Relaxed structures from a DFT study of Pd on Y's site in Y3Al5O12 (Ia-3d)

They can include metastable forms and reference structures, such as a clean host or a free molecule. Learned potentials proposed many of the starting structures, and made any amorphous part.

A periodic cell (Al20O48PdY11, charge +1, net moment 2 μB), relaxed in HSE06:
80
Lattice="6.0052 6.0052 -6.0052 6.0052 6.0052 6.0052 6.0052 -6.0052 -6.0052" pbc="T T T"
O 11.544 0.676 -10.307
Al 9.019 2.996 -9.002
Al 10.551 -0.016 -8.947
O 13.182 2.332 -8.643
O 9.406 1.2 -8.387
Al 11.968 2.996 -7.492
O 8.409 3.359 -7.225
O 7.792 -0.385 -6.609
O 6.595 -4.196 -6.389
O 11.388 1.787 -6.36
O 12.605 4.205 -6.38
Al 9.011 -1.515 -6.014
Al 12.019 0.016 -5.995
Y 8.992 1.499 -6.001
Al 8.98 4.503 -5.994
Y 15.018 4.512 -5.994
Al 11.992 5.997 -6.006
O 6.589 1.769 -5.685
O 10.244 -0.38 -5.463
O 7.759 5.663 -5.473
O 13.801 6.355 -5.393
O 8.414 -2.653 -4.784
O 14.425 2.673 -4.778
O 9.593 3.372 -4.79
Y 6.03 -2.926 -4.541
Al 5.986 2.966 -4.526
Y 11.998 3.015 -4.505
O 6.375 -0.613 -4.221
O 12.372 0.61 -4.216
O 11.611 5.384 -4.206
O 8.681 1.156 -3.629
O 15.427 4.805 -3.575
O 9.297 7.192 -3.509
O 4.766 2.375 -3.382
O 7.204 3.388 -3.385
O 13.235 8.398 -3.385
Al 9.03 -2.962 -2.993
Y 4.504 0.006 -2.997
Al 7.505 -0.002 -3.007
Y 10.512 -0.012 -3.035
Al 3.012 3.009 -2.999
Al 8.945 2.975 -3.032
Al 10.483 5.952 -2.987
Y 13.519 5.999 -3.005
O 4.808 -2.395 -2.658
Pd 7.722 6.339 -2.669
O 10.764 2.451 -2.649
O 13.223 3.616 -2.644
O 8.629 -1.23 -2.398
O 2.627 1.208 -2.393
O 9.194 4.855 -2.398
O 5.886 5.51 -1.89
O 6.374 0.596 -1.79
O 11.623 6.584 -1.808
Y 6.056 2.981 -1.543
Al 11.997 3.013 -1.522
Y 12.026 8.996 -1.516
O 8.418 2.627 -1.194
O 3.633 3.38 -1.225
O 9.611 8.652 -1.211
O 4.199 -0.372 -0.602
O 10.239 0.361 -0.585
O 7.808 6.446 -0.5
O 11.374 4.226 -0.394
Y 2.968 1.487 -0.045
Al 9.009 1.489 0.007
Y 8.984 4.493 0.017
Al 12.007 6.004 -0.018
Al 9.073 7.549 0.053
O 6.61 4.219 0.341
O 5.382 1.772 0.375
O 11.411 10.214 0.353
O 10.228 6.357 0.612
O 9.648 2.606 1.222
Al 6.014 2.994 1.478
O 8.649 4.787 2.379
O 4.789 3.579 2.619
Al 7.514 5.999 2.984
O 6.361 5.38 4.167
Al 6.046 5.97 5.918

A periodic cell (Al20O48PdY11, charge +1), relaxed in HSE06 with forces of up to 0.18 eV/Å left:
80
Lattice="6.0052 6.0052 -6.0052 6.0052 6.0052 6.0052 6.0052 -6.0052 -6.0052" pbc="T T T"
O 11.856 0.62 -10.19
Al 10.614 0.025 -9.056
Al 9.02 2.98 -9.018
O 13.168 2.358 -8.542
O 9.431 1.19 -8.438
Al 11.915 3.031 -7.444
O 8.429 3.323 -7.243
O 7.786 -0.386 -6.622
O 6.602 -4.195 -6.406
O 12.598 4.219 -6.351
O 11.379 1.789 -6.332
Al 8.996 -1.524 -6.011
Al 11.975 0.013 -5.954
Y 8.983 1.488 -5.999
Al 9.022 4.486 -6.043
Y 15.033 4.522 -5.98
Al 6.075 5.975 -6.019
O 6.582 1.763 -5.689
O 7.82 5.637 -5.607
O 10.226 -0.39 -5.442
O 13.793 6.356 -5.387
O 8.405 -2.663 -4.773
O 14.428 2.659 -4.789
O 9.598 3.366 -4.804
Y 6.021 -3.007 -4.538
Al 5.988 2.964 -4.529
Y 11.989 3.029 -4.488
O 6.37 -0.622 -4.23
O 12.393 0.601 -4.227
O 11.57 5.405 -4.199
O 8.673 1.164 -3.634
O 15.458 4.813 -3.601
O 4.767 2.365 -3.39
O 7.189 3.393 -3.377
O 9.185 7.19 -3.447
O 13.234 8.394 -3.392
Al 9.047 -2.948 -2.993
Y 4.507 -0.004 -3.006
Al 7.5 -0.003 -3.022
Y 10.51 0.012 -2.995
Al 3.024 3.009 -3.003
Al 8.934 2.99 -3.04
Al 10.417 5.956 -2.977
Y 13.514 6.001 -3.008
O 4.804 -2.397 -2.66
O 13.233 3.625 -2.655
O 10.766 2.452 -2.646
Pd 7.53 6.41 -2.589
O 8.628 -1.224 -2.4
O 2.629 1.208 -2.399
O 9.139 4.844 -2.39
O 6.383 0.605 -1.798
O 5.85 5.554 -1.823
O 11.593 6.574 -1.812
Y 6.051 2.948 -1.544
Al 12.007 3.018 -1.526
Y 12.038 9.014 -1.52
O 8.413 2.612 -1.199
O 3.633 3.384 -1.227
O 9.64 8.681 -1.214
O 4.239 -0.381 -0.638
O 10.245 0.361 -0.563
O 7.847 6.478 -0.644
O 11.373 4.211 -0.386
Al 5.986 0.002 0.002
Y 2.953 1.466 -0.05
Al 9.01 1.484 0.009
Y 8.996 4.474 0.002
Al 12 5.992 -0.023
Al 9.109 7.571 0.031
O 6.612 4.235 0.334
O 5.374 1.778 0.377
O 11.42 10.21 0.357
O 10.21 6.349 0.607
O 9.643 2.618 1.209
Al 6.017 2.998 1.474
O 8.645 4.779 2.38
O 4.792 3.576 2.611
Al 7.516 5.989 3
O 6.342 5.379 4.166

A periodic cell (Al20O48PdY11, charge -3), relaxed in HSE06:
80
Lattice="6.0052 6.0052 -6.0052 6.0052 6.0052 6.0052 6.0052 -6.0052 -6.0052" pbc="T T T"
O 11.533 0.691 -10.308
Al 9.018 -2.978 -8.985
Al 10.582 0.037 -9.01
O 13.235 2.594 -8.631
O 9.376 1.241 -8.439
Al 12.017 3.034 -7.497
O 8.409 3.344 -7.222
O 7.824 -0.354 -6.631
O 6.625 -4.198 -6.396
O 11.387 1.825 -6.362
O 12.622 4.229 -6.338
Al 9.029 -1.497 -6.017
Al 11.998 0.017 -5.969
Y 9.03 1.499 -6.011
Al 9.015 4.502 -6.028
Y 15.028 4.53 -6.002
Al 6.036 6.014 -5.964
O 6.602 1.772 -5.703
O 7.799 5.637 -5.588
O 13.827 6.387 -5.396
O 10.201 -0.361 -5.336
O 8.403 -2.601 -4.8
O 14.434 2.71 -4.763
O 9.647 3.368 -4.819
Y 6.025 -3.068 -4.475
Al 6.001 2.951 -4.535
Y 12.005 3.019 -4.492
O 6.388 -0.562 -4.22
O 12.329 0.646 -4.155
O 11.654 5.449 -4.236
O 9.501 7.316 -3.689
O 8.697 1.165 -3.638
O 15.399 4.822 -3.581
O 4.782 2.413 -3.375
O 7.271 3.303 -3.445
O 13.21 8.405 -3.374
Y 4.511 0.01 -3.007
Al 7.532 -0.003 -3.006
Y 10.516 -0.007 -2.983
Al 9.031 2.979 -3.014
Al 10.451 6.018 -3.029
Y 13.519 6.018 -3.014
Al 8.992 8.977 -3.004
O 4.781 -2.384 -2.625
O 10.831 2.339 -2.631
O 13.208 3.637 -2.638
Pd 7.535 5.612 -2.563
O 8.675 -1.19 -2.364
O 2.635 1.226 -2.431
O 9.636 4.629 -2.371
O 6.389 0.566 -1.8
O 11.642 6.595 -1.811
Y 6.08 3.158 -1.553
O 5.401 5.379 -1.624
Al 12.001 3.023 -1.497
Y 12.006 9.019 -1.518
O 8.418 2.597 -1.22
O 3.569 3.337 -1.201
O 9.625 8.648 -1.188
O 4.239 -0.368 -0.612
O 10.223 0.37 -0.614
O 11.458 4.212 -0.324
O 7.753 6.458 -0.272
Y 8.952 4.568 -0.143
Al 6.017 0.03 -0.015
Al 9.039 1.521 0.018
Al 12.015 5.992 -0.016
Y 2.996 1.483 0.074
Al 9.029 7.549 0.061
O 5.448 1.821 0.299
O 6.606 4.233 0.417
O 11.404 10.205 0.371
O 10.25 6.39 0.597
O 9.579 2.711 1.192
Al 5.987 2.993 1.491
O 8.636 4.812 2.447
O 4.802 3.625 2.642
Al 9.009 3.027 2.982
Al 7.493 6.019 3.014
O 6.353 5.377 4.204

A periodic cell (Al20O48PdY11, charge -1), relaxed in HSE06:
80
Lattice="6.0052 6.0052 -6.0052 6.0052 6.0052 6.0052 6.0052 -6.0052 -6.0052" pbc="T T T"
O 11.559 0.671 -10.317
Al 10.557 0.029 -9.071
Al 14.986 2.979 -9.017
O 13.229 2.573 -8.622
O 9.381 1.197 -8.415
Al 12.004 3.024 -7.5
O 8.41 3.336 -7.227
O 7.79 -0.367 -6.619
O 6.631 -4.205 -6.4
O 11.398 1.801 -6.364
O 12.608 4.222 -6.342
Al 8.999 -1.513 -6.023
Al 11.971 0.011 -5.968
Y 9.003 1.495 -6.02
Al 9.014 4.495 -6.029
Y 15.022 4.508 -6.013
Al 6.032 6.012 -5.983
Al 12.015 5.999 -5.99
O 6.601 1.798 -5.642
O 7.79 5.617 -5.578
O 10.205 -0.367 -5.414
O 13.815 6.361 -5.393
O 8.382 -2.61 -4.805
O 14.417 2.637 -4.802
O 9.62 3.359 -4.805
Y 6.04 -3.094 -4.467
Al 6 3.018 -4.515
Y 12.015 3.015 -4.5
O 6.36 -0.572 -4.211
O 12.373 0.615 -4.214
O 11.637 5.41 -4.202
O 9.46 7.312 -3.676
O 8.646 1.21 -3.62
O 15.397 4.789 -3.597
O 4.815 2.403 -3.364
O 7.251 3.577 -3.384
O 13.208 8.393 -3.361
Y 4.501 -0.019 -2.985
Al 7.512 -0.008 -3.006
Y 10.51 -0.018 -2.987
Al 3.015 2.999 -2.995
Al 9.047 2.964 -3.016
Y 13.511 5.996 -2.996
Al 10.462 6.067 -3.033
Al 15.008 8.99 -2.999
O 4.766 -2.4 -2.63
O 10.813 2.409 -2.638
O 13.229 3.614 -2.638
O 8.665 -1.185 -2.385
O 2.647 1.208 -2.433
O 9.423 4.773 -2.395
Pd 7.506 5.31 -2.309
O 6.383 0.597 -1.786
O 5.59 5.397 -1.772
O 11.627 6.598 -1.788
Y 6.001 2.952 -1.472
Al 12.019 3.018 -1.491
Y 12.001 9.014 -1.508
O 8.427 2.616 -1.217
O 3.612 3.343 -1.205
O 9.629 8.644 -1.212
O 4.242 -0.376 -0.605
O 10.219 0.362 -0.642
O 7.762 6.385 -0.576
O 11.401 4.205 -0.342
Al 9.024 1.484 0.001
Y 9.012 4.476 0.049
Al 11.998 5.995 0.002
Al 9.013 7.516 -0.017
Y 2.969 1.461 0.088
O 5.44 1.784 0.361
O 6.587 4.217 0.385
O 11.39 10.217 0.362
O 10.198 6.365 0.598
O 9.572 2.639 1.216
Al 5.989 2.999 1.516
O 8.629 4.785 2.402
O 4.794 3.642 2.638
Al 7.501 6.006 3.008
O 6.348 5.386 4.186

A periodic cell (Al20O48PdY11, charge -1), relaxed in DD-RSH-CAM:
80
Lattice="6.0052 6.0052 -6.0052 6.0052 6.0052 6.0052 6.0052 -6.0052 -6.0052" pbc="T T T"
O 11.606 0.595 -10.229
Al 10.554 -0.025 -8.945
O 13.247 2.439 -8.642
O 9.386 1.217 -8.426
Al 12.007 2.988 -7.498
O 8.423 3.366 -7.203
O 7.812 -0.351 -6.604
O 6.572 -4.212 -6.384
O 11.403 1.797 -6.365
O 12.595 4.203 -6.367
Al 9.021 -1.482 -6.005
Y 9.017 1.497 -5.997
Al 9.011 4.498 -5.988
Y 15.009 4.511 -5.991
O 6.585 1.784 -5.673
O 10.212 -0.358 -5.37
O 7.771 5.64 -5.439
O 13.798 6.37 -5.406
O 8.442 -2.622 -4.793
O 14.433 2.673 -4.784
O 9.614 3.364 -4.797
Y 5.995 -2.946 -4.536
Al 6 2.977 -4.51
Y 12.001 2.996 -4.498
O 6.378 -0.588 -4.218
O 12.349 0.606 -4.177
O 11.632 5.426 -4.217
Pd 7.507 6.706 -3.702
O 8.669 1.177 -3.607
O 15.383 4.811 -3.583
O 9.412 7.228 -3.596
O 4.768 2.415 -3.372
O 7.224 3.4 -3.386
O 13.225 8.411 -3.365
Al 3.014 -2.996 -3.01
Y 4.501 0.021 -3.021
Al 7.512 0.003 -3.001
Y 10.509 0.018 -3.019
Al 8.984 3.024 -2.995
Al 15.009 3.023 -3.007
Al 10.465 5.945 -2.975
Y 13.512 6.016 -3.01
O 4.817 -2.417 -2.646
O 10.806 2.37 -2.642
O 13.206 3.604 -2.649
O 8.649 -1.211 -2.401
O 2.628 1.219 -2.412
O 9.471 4.693 -2.341
O 6.358 0.552 -1.799
O 11.64 6.588 -1.807
O 5.542 5.346 -1.688
Al 11.997 3.004 -1.518
Y 6.04 3.103 -1.54
Y 12.016 8.996 -1.505
O 8.397 2.614 -1.198
O 3.551 3.369 -1.214
O 9.602 8.653 -1.197
O 4.191 -0.356 -0.584
O 10.204 0.363 -0.573
O 11.461 4.219 -0.363
O 7.79 6.391 -0.395
Y 3.013 1.533 -0.055
Y 8.974 4.546 -0.097
Al 5.994 0.01 -0.004
Al 11.973 -0.01 -0.033
Al 9 1.514 0.017
Al 6.029 6 -0.019
Al 12.014 6.012 -0.018
Al 9.013 7.516 0.028
O 5.41 1.804 0.336
O 6.617 4.202 0.391
O 11.416 10.207 0.357
O 10.245 6.378 0.591
O 9.602 2.668 1.201
Al 6.013 2.988 1.49
O 8.654 4.802 2.452
O 4.809 3.577 2.642
Al 3.04 3.038 3.015
Al 7.501 6.006 3.002
O 6.364 5.406 4.216

A periodic cell (Al20O48PdY11, charge -3), relaxed in DD-RSH-CAM:
80
Lattice="6.0052 6.0052 -6.0052 6.0052 6.0052 6.0052 6.0052 -6.0052 -6.0052" pbc="T T T"
O 11.524 0.674 -10.31
Al 9.017 -2.98 -8.985
Al 10.575 0.032 -9.009
O 13.233 2.627 -8.634
O 9.376 1.238 -8.453
Al 12.018 3.039 -7.495
O 8.425 3.341 -7.224
O 7.824 -0.356 -6.615
O 6.609 -4.199 -6.394
O 11.402 1.826 -6.363
O 12.609 4.225 -6.333
Al 9.025 -1.498 -6.014
Al 12.001 0.014 -5.973
Y 9.027 1.496 -6.014
Al 9.015 4.502 -6.037
Y 15.032 4.533 -6.01
Al 6.036 6.013 -5.965
O 6.586 1.776 -5.703
O 7.799 5.639 -5.626
O 10.2 -0.359 -5.355
O 13.831 6.385 -5.409
O 8.419 -2.608 -4.8
O 14.449 2.714 -4.764
O 9.629 3.366 -4.826
Y 6.019 -3.081 -4.476
Al 6.002 2.949 -4.531
Y 12 3.012 -4.488
O 6.384 -0.543 -4.217
O 12.324 0.632 -4.152
O 11.66 5.462 -4.237
O 9.513 7.313 -3.677
O 8.695 1.169 -3.626
O 15.391 4.822 -3.567
O 4.781 2.424 -3.374
O 7.258 3.296 -3.433
O 13.207 8.418 -3.374
Y 4.509 0.012 -3.002
Al 7.533 -0.003 -3.007
Y 10.512 -0.001 -2.98
Al 9.021 2.988 -3.015
Al 10.461 6.012 -3.031
Y 13.519 6.024 -3.007
Al 8.993 8.977 -3.003
O 4.782 -2.399 -2.626
O 10.832 2.353 -2.632
O 13.203 3.625 -2.64
O 2.633 1.225 -2.452
Pd 7.556 5.654 -2.548
O 8.678 -1.187 -2.379
O 9.643 4.628 -2.383
O 6.39 0.542 -1.8
O 11.643 6.578 -1.81
Y 6.069 3.162 -1.552
O 5.411 5.381 -1.638
Al 12.004 3.021 -1.497
Y 12.009 9.019 -1.519
O 8.428 2.606 -1.219
O 3.55 3.337 -1.199
O 9.608 8.647 -1.183
O 4.241 -0.37 -0.598
O 10.219 0.374 -0.605
O 11.473 4.208 -0.323
Y 8.963 4.568 -0.152
O 7.761 6.447 -0.231
Al 6.019 0.029 -0.014
Al 9.034 1.524 0.014
Al 12.017 5.992 -0.013
Y 3.003 1.479 0.083
Al 9.027 7.547 0.07
O 5.463 1.822 0.299
O 6.591 4.229 0.41
O 11.418 10.2 0.37
O 10.25 6.388 0.583
O 9.564 2.709 1.19
Al 5.99 2.994 1.49
O 8.638 4.812 2.466
O 4.807 3.611 2.642
Al 9.008 3.027 2.981
Al 7.492 6.018 3.013
O 6.348 5.387 4.198

A periodic cell (Al20O48PdY11, charge -3), relaxed in r2SCAN with forces of up to 0.15 eV/Å left:
80
Lattice="6.0052 6.0052 -6.0052 6.0052 6.0052 6.0052 6.0052 -6.0052 -6.0052" pbc="T T T"
O 11.542 0.687 -10.304
Al 9.021 -2.977 -8.984
Al 10.582 0.04 -9.008
O 13.237 2.58 -8.625
O 9.378 1.246 -8.44
Al 12.015 3.029 -7.496
O 8.409 3.351 -7.226
O 7.819 -0.359 -6.631
O 6.625 -4.204 -6.4
O 11.383 1.822 -6.362
O 12.622 4.232 -6.345
Al 9.029 -1.497 -6.016
Al 11.993 0.021 -5.963
Y 9.03 1.5 -6.01
Al 9.017 4.501 -6.023
Y 15.027 4.529 -6
Al 6.038 6.012 -5.963
O 6.602 1.768 -5.7
O 7.796 5.631 -5.574
O 13.824 6.392 -5.397
O 10.203 -0.365 -5.333
O 8.402 -2.597 -4.795
O 14.434 2.707 -4.759
O 9.651 3.368 -4.816
Y 6.027 -3.067 -4.473
Al 6.002 2.954 -4.536
Y 12.006 3.02 -4.492
O 6.391 -0.567 -4.225
O 12.333 0.647 -4.156
O 11.651 5.449 -4.241
O 9.492 7.312 -3.685
O 8.694 1.165 -3.639
O 15.405 4.82 -3.58
O 7.282 3.311 -3.455
O 4.78 2.413 -3.38
O 13.213 8.406 -3.378
Y 4.511 0.011 -3.009
Al 7.53 -0.004 -3.007
Y 10.517 -0.009 -2.982
Al 9.036 2.973 -3.017
Al 10.45 6.017 -3.032
Y 13.518 6.017 -3.016
Al 8.99 8.976 -3.002
O 4.779 -2.383 -2.621
O 10.829 2.335 -2.627
O 13.213 3.636 -2.632
Pd 7.536 5.616 -2.568
O 8.669 -1.196 -2.365
O 2.633 1.23 -2.426
O 9.634 4.626 -2.383
O 6.393 0.572 -1.799
O 11.636 6.595 -1.81
Y 6.084 3.161 -1.556
O 5.403 5.392 -1.621
Al 12.001 3.021 -1.497
Y 12.005 9.019 -1.517
O 8.422 2.589 -1.227
O 3.574 3.342 -1.203
O 9.626 8.646 -1.192
O 4.241 -0.372 -0.613
O 10.229 0.373 -0.611
O 11.454 4.214 -0.329
O 7.742 6.469 -0.28
Y 8.947 4.571 -0.146
Al 6.017 0.031 -0.017
Al 9.041 1.522 0.017
Al 12.012 5.99 -0.017
Y 2.993 1.482 0.075
Al 9.027 7.55 0.058
O 5.445 1.818 0.303
O 6.603 4.24 0.425
O 11.404 10.208 0.374
O 10.251 6.396 0.596
O 9.582 2.708 1.195
Al 5.986 2.994 1.491
O 8.632 4.81 2.441
O 4.796 3.622 2.639
Al 9.009 3.029 2.981
Al 7.494 6.02 3.015
O 6.359 5.378 4.21

A periodic cell (Al20O48PdY11, charge +2, atomic moments summing to 0.9 μB), relaxed in r2SCAN with forces of up to 0.16 eV/Å left:
80
Lattice="6.0052 6.0052 -6.0052 6.0052 6.0052 6.0052 6.0052 -6.0052 -6.0052" pbc="T T T"
O 11.601 0.704 -10.275
Al 9.018 -2.988 -9.009
Al 10.556 0.016 -8.996
Al 9.02 3.007 -8.985
O 13.197 2.342 -8.617
O 9.412 1.215 -8.381
Al 11.958 3.009 -7.477
O 8.406 3.391 -7.198
O 7.779 -0.376 -6.608
O 6.614 -4.194 -6.386
O 11.4 1.779 -6.362
O 12.595 4.225 -6.376
Al 9.003 -1.499 -6.012
Al 11.982 0.018 -5.993
Y 8.979 1.508 -5.995
Y 15.013 4.527 -5.989
Al 11.989 6.013 -5.996
Al 8.984 4.514 -5.949
O 6.574 1.778 -5.673
O 10.241 -0.373 -5.457
O 13.788 6.371 -5.387
O 7.766 5.685 -5.338
O 8.419 -2.636 -4.771
O 14.414 2.654 -4.797
O 9.607 3.374 -4.768
Y 6.027 -2.933 -4.537
Al 5.981 2.986 -4.521
Y 12.002 3.023 -4.503
O 6.366 -0.599 -4.23
O 12.418 0.596 -4.248
O 11.601 5.397 -4.207
O 8.672 1.166 -3.623
O 15.428 4.813 -3.588
O 9.289 7.205 -3.488
O 4.761 2.386 -3.389
O 7.212 3.416 -3.383
O 13.244 8.42 -3.38
Al 9.039 -2.935 -2.991
Y 4.501 0.014 -2.992
Al 7.493 0.007 -3.007
Y 10.516 0.004 -3.01
Al 8.949 2.961 -3.025
Al 10.487 5.969 -2.984
Y 13.517 6.014 -2.997
Pd 7.67 6.309 -2.696
O 4.806 -2.385 -2.646
O 10.767 2.447 -2.636
O 13.232 3.622 -2.645
O 8.618 -1.217 -2.394
O 2.628 1.229 -2.389
O 9.188 4.858 -2.398
O 5.876 5.504 -1.895
O 6.369 0.607 -1.779
O 11.611 6.596 -1.798
Y 6.048 2.974 -1.542
Al 12.01 3.016 -1.519
Y 12.032 9.024 -1.511
O 8.422 2.628 -1.198
O 3.639 3.408 -1.227
O 9.634 8.683 -1.228
O 7.822 6.487 -0.699
O 4.181 -0.36 -0.587
O 10.238 0.376 -0.585
O 11.367 4.231 -0.402
Y 2.981 1.519 -0.048
Al 9.004 1.492 0.013
Y 8.997 4.477 0.037
Al 12.001 6.012 -0.018
Al 9.095 7.578 0.012
O 6.622 4.254 0.333
O 5.376 1.79 0.395
O 11.422 10.244 0.369
O 10.193 6.36 0.603
O 9.641 2.611 1.232
Al 6.026 3.021 1.482
O 8.647 4.785 2.389
O 4.795 3.611 2.613
Al 7.527 6.008 2.998
O 6.396 5.419 4.216
Al 6.025 6.007 5.984

A periodic cell (Al20O48PdY11, charge -2, atomic moments summing to 1 μB), relaxed in r2SCAN:
80
Lattice="6.0052 6.0052 -6.0052 6.0052 6.0052 6.0052 6.0052 -6.0052 -6.0052" pbc="T T T"
O 11.557 0.67 -10.302
Al 10.564 0.031 -9.034
O 13.239 2.562 -8.619
O 9.381 1.226 -8.429
Al 12.014 3.024 -7.497
O 8.414 3.348 -7.229
O 7.81 -0.37 -6.624
O 6.633 -4.211 -6.397
O 11.39 1.81 -6.365
O 12.622 4.228 -6.349
Al 9.02 -1.508 -6.014
Al 11.991 0.015 -5.976
Y 9.02 1.495 -6.017
Al 9.022 4.496 -6.025
Y 15.031 4.519 -6.007
Al 6.038 6.007 -5.971
O 6.606 1.773 -5.671
O 7.796 5.618 -5.564
O 10.213 -0.37 -5.371
O 13.824 6.378 -5.396
O 8.397 -2.609 -4.795
O 14.43 2.67 -4.774
O 9.645 3.364 -4.811
Y 6.036 -3.08 -4.47
Al 6.006 2.977 -4.528
Y 12.016 3.016 -4.496
O 6.384 -0.575 -4.218
O 12.362 0.629 -4.191
O 11.654 5.428 -4.228
O 9.478 7.3 -3.672
O 8.673 1.19 -3.63
O 15.4 4.801 -3.591
O 4.797 2.405 -3.375
O 7.271 3.438 -3.432
O 13.217 8.4 -3.375
Y 4.511 -0.003 -2.998
Al 7.527 -0.006 -3.007
Y 10.518 -0.013 -2.989
Al 3.018 3.013 -2.984
Al 9.044 2.976 -3.016
Al 10.472 6.033 -3.032
Y 13.52 6.009 -3.005
Al 8.992 8.975 -3.003
O 4.776 -2.393 -2.624
O 10.823 2.37 -2.631
O 13.225 3.623 -2.632
Pd 7.515 5.488 -2.483
O 8.669 -1.196 -2.376
O 2.641 1.218 -2.425
O 9.548 4.697 -2.384
O 6.396 0.592 -1.793
O 11.64 6.595 -1.797
O 5.482 5.389 -1.692
Al 12.016 3.013 -1.493
Y 6.047 3.058 -1.517
Y 12.01 9.011 -1.516
O 8.426 2.603 -1.224
O 3.597 3.343 -1.204
O 9.633 8.641 -1.201
O 4.249 -0.378 -0.609
O 10.234 0.37 -0.623
O 7.759 6.436 -0.433
O 11.433 4.208 -0.339
Y 8.983 4.523 -0.053
Al 6.021 0.014 -0.004
Al 9.037 1.503 0.007
Al 12.013 5.988 -0.008
Al 9.024 7.532 0.027
Y 2.989 1.468 0.078
O 5.447 1.8 0.332
O 6.604 4.228 0.401
O 11.401 10.21 0.368
O 10.234 6.38 0.599
O 9.583 2.672 1.204
Al 5.993 2.997 1.501
O 8.634 4.797 2.412
O 4.796 3.627 2.635
Al 9.009 3.008 2.99
Al 7.503 6.011 3.011
O 6.361 5.38 4.2
